{"formula": "WMoGe4", "sg": "Cmme", "case": "(110) surface, 6.1 Å film", "xc": "PBEsol", "mean nearest-neighbour distance [Å]": 2.505, "z_max − z_min of the slab's atomic positions [Å]": 5.538, "shortest interatomic distance [Å]": 2.452}
{"formula": "ilmenite NbLiO₃", "case": "(101̄1) face, 13.0 Å film", "xc": "PBE", "theoretical direct gap Eg,dir [eV]": 3.731, "measured": "bulk NbLiO3 (R3c): smallest direct gap 3.9 eV (single crystal, 298 K, direct transition)"}
{"formula": "HfTe₅", "sg": "Cmcm", "case": "V_Hf×, 36-atom cell, Te-rich", "xc": "SevenNet-0+D3(BJ) (machine-learned potential)", "E_f [eV]": 0.83}
{"formula": "ordered GaSe₀.₇₅S₀.₂₅", "sg": "Cm", "case": "ultrathin sheet, 2 layers", "xc": "HSE06@PBE", "remark": "doubtful", "valence band maximum below the vacuum level [eV]": 5.88}
{"formula": "GaSb", "case": "slab cut parallel to the (110) plane, about 9 Å thick, with As for the outermost Sb", "xc": "HSE06", "valence band maximum below the vacuum level [eV]": 5.08}
{"formula": "AlB₃N₄", "case": "ultrathin sheet", "xc": "rSCAN", "electron affinity [eV]": 1.26}
{"formula": "AgHF2", "sg": "R-3m", "case": "(10-10) surface, 5.6 Å film", "xc": "PBE+D4", "valence band maximum below the vacuum level [eV]": 6.54}
{"formula": "GaIn₃N₃As", "sg": "P3m1", "case": "(112̄0) face, 3.6 Å film", "xc": "r2SCAN+rVV10", "remark": "doubtful: it includes the strain energy of another functional's geometry", "surface energy per unit area [J/m^2]": 0.65}
{"formula": "WSiGe", "sg": "P3₂12", "case": "(0001) face, 8.9 Å film", "xc": "LDA", "work function Φ [eV]": 4.59}
{"formula": "InBi", "sg": "F-43m", "case": "(110) surface, 14.5 Å film", "xc": "r²SCAN", "electron affinity [eV]": 4.24}
{"formula": "Zr₃NbO₈", "sg": "Pmm2", "case": "V_Zr× (site 1 of 2), 24-atom cell, from the pure elements", "xc": "r²SCAN", "E_f [eV]": 8.75}
{"formula": "TaAlBa₂O₆", "sg": "Fm3̄m", "xc": "HSE06+D3(BJ)", "theoretical width of the largest electronic gap close to EF [eV]": 5.206, "theoretical HOMO-LUMO gap [eV]": 5.206}
{"formula": "As₄S₂Se₂Br₃Cl", "sg": "Pm", "xc": "MACE-MPA-0+D3(BJ) (machine-learned potential)", "heat of formation [eV per atom]": -0.44}
{"formula": "Hf₂SSe₂Te", "sg": "Pm", "case": "V_Se× (site 1 of 2), 24-atom cell", "xc": "r2SCAN+D3(BJ)", "electronic DOS in a window of about ±0.4 eV centered on the Fermi energy [states/eV per atom]": 0.321}
{"formula": "Ni₂PtCoFe₄", "sg": "P4/mmm", "case": "Ga_Ni (next to 8 Fe and 4 Pt), 1 in 8", "xc": "LDA", "electronic DOS in a window of about ±0.4 eV centered on the Fermi energy [states/eV per atom]": 1.061, "spin polarization near EF [%]": -9.97, "total magnetic moment per cell [μ_B]": 48.99, "largest atomic spin magnetic moment [μ_B]": 2.398}
{"formula": "rock-salt PbTe", "xc": "PET-MAD-S 1.6 (machine-learned potential)", "mean atomic volume [Å³ per atom]": 35.1, "measured": "volume 33.90 Å³/atom (diffraction)"}
{"formula": "MoTaN₂", "sg": "P3̄m1", "case": "(101̄0) face, 9.9 Å film", "xc": "PBEsol", "work function Φ [eV]": 4.33}
{"formula": "Ga₂InN₃", "sg": "Cm", "case": "(0 1 0) face, 5.0 Å film", "xc": "HSE06@PBE", "valence band maximum below the vacuum level [eV]": 5.88}
{"formula": "Ga₂Ag₂SeS₃", "sg": "C2", "xc": "PBEsol", "average distance between S and its 4 nearest neighbours [Å]": 2.395, "average distance between Se and its 4 nearest neighbours [Å]": 2.513}
{"formula": "Ni₂Co₂SiGe", "sg": "Pm", "xc": "RPBE", "electronic DOS in a window of about ±0.4 eV centered on the Fermi energy [states/eV per atom]": 0.734, "spin polarization near EF [%]": -24.38, "largest atomic spin magnetic moment [μ_B]": 0.631}
{"formula": "Nb₂Ti₂CN₃", "sg": "I4/mmm", "xc": "PBEsol", "electronic DOS in a window of about ±0.4 eV centered on the Fermi energy [states/eV per atom]": 0.433}
{"formula": "NbAlO₄", "sg": "Pnc2", "case": "(0 1 0) face, 4.6 Å film", "xc": "r²SCAN", "electron affinity [eV]": 4.76}
{"formula": "wurtzite ZnSe", "sg": "P63mc", "case": "(11-20) surface, 11.9 Å film", "xc": "PBE", "valence band maximum below the vacuum level [eV]": 5.71, "measured": "ZnSe (phase not stated): ionisation energy 6.82 eV (photothreshold)"}
{"formula": "CuSO₄", "sg": "Cmcm", "xc": "PBE+U", "largest atomic spin magnetic moment [μ_B]": 0.767, "measured": "CuSO4 (Pnma): ordered moment 0.83 μB (for Cu, 4.2 K)"}
{"formula": "Cu", "sg": "Fm3̄m", "case": "(1 1 1) face, 4.2 Å film", "xc": "PW91", "electronic DOS in a window of about ±0.2 eV centered on the Fermi energy [states/eV per atom]": 0.345}
{"formula": "body-centered cubic Ta", "case": "Nb_Ta, 1 in 32", "xc": "PBE", "electronic DOS in a window of about ±0.4 eV centered on the Fermi energy [states/eV per atom]": 1.247}
{"formula": "Al₃Sc₃Y₂N₈", "sg": "Pmm2", "xc": "PBE", "hole effective mass (harmonic mean over directions) [m₀]": 0.392, "highest Γ-point phonon frequency of the simulation cell [cm-1]": 705.8}
{"formula": "HfSnS4", "sg": "P3m1", "case": "neutral S vacancy (site 3 of 4), 24-atom cell, from the pure elements", "xc": "r²SCAN", "remark": "doubtful: it includes the strain energy of another functional's geometry", "E_f [eV]": 4.37}
{"formula": "CdSe", "case": "(10-10) film, about 8 Å thick, with Te for the outermost Se", "xc": "PBE", "electron affinity [eV]": 4.11}
{"formula": "Nb₆SrBaO₁₂", "sg": "R3m", "xc": "SevenNet-0 (machine-learned potential)", "mean atomic volume [Å³ per atom]": 12.7}
{"formula": "SnMg₂SiN₄", "sg": "I4̄", "case": "(1 0 0) face, 7.1 Å film", "xc": "PET-OMAD-S (machine-learned potential)", "remark": "doubtful: the cells may differ in a second way, such as a distortion that only some of them made, so their differences needn't come from the stated change", "surface energy per unit area [J/m^2]": 2.90}
{"formula": "BiSbSeTe₂", "sg": "P1", "case": "Te_Bi× (next to 1 Se and 5 Te), 30-atom cell, from the pure elements", "xc": "SevenNet-l3i5+D3(BJ) (machine-learned potential)", "E_f [eV]": 0.63}